Simulation summary

MoIr (space group P4/mmm) by DFT-r2SCAN => volume 14.8 Å³ per atom; vs experimental value: MoIr (Pmma): volume = 14.64 Å³/atom (diffraction)